C20H12N4S4 (space group C2/c, no. 15) (pressure: 1 GPa) was studied in rVV10, where its volume equals 10.3 Å³ per atom. As measured, C20H12N4S4 (C2/c) at ambient pressure has a volume of 11.37 Å³/atom (293 K, diffraction).
Within SCAN+rVV10, TiGeO4 (space group I41/amd) is found to have a CBM effective mass of 2.96 m_e.